First-principles data

* UH2Br2 (C2/m): r²SCAN+rVV10 atomic volume 17.9 Å³ per atom
* ErMg2 (P63/mmc): r²SCAN atomic volume 25.3 Å³ per atom; vs lab value: volume = 25.20 Å³/atom (diffraction)
* VCuAu (P4/nmm): r²SCAN atomic volume 14.3 Å³ per atom
* CaPb2(BO3)2 (C2/m): r²SCAN atomic volume 13.2 Å³ per atom
* Y6Mg23C (Fm-3m): r²SCAN atomic volume 23.8 Å³ per atom
* BaSF6 (C2): r²SCAN atomic volume 15.1 Å³ per atom
* La8Rh2C (C2/m): r²SCAN atomic volume 31.0 Å³ per atom
* Ba2Cu2CoAmO7 (Pmmm): r²SCAN+U atomic volume 13.6 Å³ per atom
* vanadium(IV) carbonate (V(CO3)2) (C2/c): r²SCAN+U atomic volume 12.4 Å³ per atom
* K2Ac2Hf3O10 (I4/mmm): r²SCAN atomic volume 15.3 Å³ per atom
* AgTeF5 (C2/c): r²SCAN atomic volume 17.9 Å³ per atom
* Ba3WN4 (Pnma): r²SCAN atomic volume 19.9 Å³ per atom